{"formula": "SnSi3", "sg": "P-4m2", "case": "+1% biaxial strain in the (110) plane", "xc": "SevenNet-0 (machine-learned potential)", "lowest optical phonon at the zone centre (negative if imaginary) [cm⁻¹]": 125.0}
{"formula": "Ge7Si5", "sg": "P3m1", "case": "-1.5% biaxial strain in the (10-10) plane", "xc": "PET-OMAD-S (machine-learned potential)", "energy relative to the unstrained cell [meV/atom]": 4.854, "mean in-plane stress, positive in tension [GPa]": -2.450}
{"formula": "SiO₂ (silicon dioxide)", "sg": "P6₃22", "case": "biaxial ε_∥ = +1.2%, (0001) plane", "xc": "SevenNet-0+D3(BJ) (machine-learned potential)", "energy relative to the unstrained cell [meV/atom]": 0.888, "mean in-plane stress, positive in tension [GPa]": 0.743}
{"formula": "NaLaTiTaO₆", "sg": "F4̄3m", "xc": "CHGNet 0.3.0 (machine-learned potential)", "volume [Å³ per atom]": 12.5}
{"formula": "In₂AlAs₂Sb", "sg": "P3m1", "xc": "WC", "theoretical band gap [eV]": 0.00}
{"formula": "CdGeN2", "sg": "P3m1", "case": "at 3 GPa", "xc": "DFT-PBE", "volume [Å³ per atom]": 13.7}
{"formula": "Hf₂CS₂", "sg": "I4/mmm", "xc": "r2SCAN+rVV10", "density of states within about 0.2 eV of the Fermi level [states/eV per atom]": 0.080}
{"formula": "AsF₅ (arsenic pentafluoride)", "sg": "I4/m", "xc": "r2SCAN+D3(BJ)", "theoretical smallest direct gap [eV]": 5.304}
{"formula": "CoNiSi₄", "sg": "P4/mmm", "xc": "DFT-r2SCAN", "density of states within about 0.2 eV of the Fermi level [states/eV per atom]": 0.173}
{"formula": "Sn₂Si₃C₄Ge", "sg": "P3m1", "case": "biaxial ε_∥ = -1.5%, (0001) plane", "xc": "rev-vdW-DF2", "lattice constant a [Å]": 3.120, "lattice constant c [Å]": 16.84, "density [g/cm³]": 5.172, "mean distance to the nearest neighbour [Å]": 2.033, "shortest distance from Si to its first shell of neighbours [Å]": 1.855, "longest distance from Si to its first shell of neighbours [Å]": 1.917}
{"formula": "HgCdSeTe", "sg": "P4/mmm", "xc": "DFT-PBE", "remark": "doubtful", "mean Fermi velocity [10⁵ m/s]": 6.856}
{"formula": "CaFe₂PbO₆", "sg": "P4/mmm", "xc": "PET-OMat-S (machine-learned potential)", "lowest optical phonon at the zone centre (negative if imaginary) [cm⁻¹]": 35.06}
{"formula": "CdGeCl6", "case": "sheet", "xc": "PBE+D3", "electron affinity [eV]": 5.20}
{"formula": "NiS (nickel monosulfide)", "sg": "P4₂/mmc", "case": "constrained to the PtS lattice", "xc": "DFT-PBEsol", "elastic Debye temperature [K]": 342.3, "experiment": "unstrained NiS (P63/mmc): Debye temperature 373 K (calorimetric, low-temperature heat capacity)"}
{"formula": "cubic Mn₃Ga", "sg": "Fm3̄m", "case": "opposite spins on successive (110) layers", "xc": "WC", "volume [Å³ per atom]": 11.7}
{"formula": "rock-salt PbTe", "sg": "Fm-3m", "xc": "PBEsol0", "theoretical smallest direct gap [eV]": 1.504, "experiment": "smallest direct gap 0.32 eV (rocksalt, 300 K, direct)"}
{"formula": "K₃Cd₂Cl₇", "sg": "I4/mmm", "xc": "PET-OMat-S (machine-learned potential)", "remark": "without LO-TO splitting", "top optical phonon [cm⁻¹]": 239}
{"formula": "SnGeSi₂O₈", "sg": "Immm", "case": "under uniaxial strain of +1% in the [100] direction", "xc": "PBE0@PBE", "theoretical smallest direct gap [eV]": 5.182}
{"formula": "Si (silicon)", "sg": "C2/m", "case": "biaxial ε_∥ = +1.6%, (001) plane", "xc": "DFT-PBE", "lowest optical phonon at the zone centre (negative if imaginary) [cm⁻¹]": 94.75}
{"formula": "RbPbIClBr", "sg": "Pmmm", "xc": "DFT-PBEsol", "mean electron mass [electron masses]": 0.15}
{"formula": "LaYS₃ (lanthanum yttrium sulfide)", "sg": "P3m1", "case": "under uniaxial strain of +1.2% in the [0001] direction", "xc": "PET-OMAD-S (machine-learned potential)", "volume [Å³ per atom]": 24.4}
{"formula": "NiCo₂B", "sg": "Pnma", "case": "biaxial ε_∥ = +0.75%, (001) plane", "xc": "DFT-PBEsol", "longest distance from Ni to its first shell of neighbours [Å]": 2.035, "strain normal to the (001) plane [%]": -0.823}
{"formula": "WReSe₃Te", "sg": "P3m1", "case": "under 6 GPa", "xc": "rev-vdW-DF2", "volume [Å³ per atom]": 19.7}
{"formula": "zircon-type BNbO₄", "xc": "DFT (LDA)", "theoretical band gap [eV]": 2.85}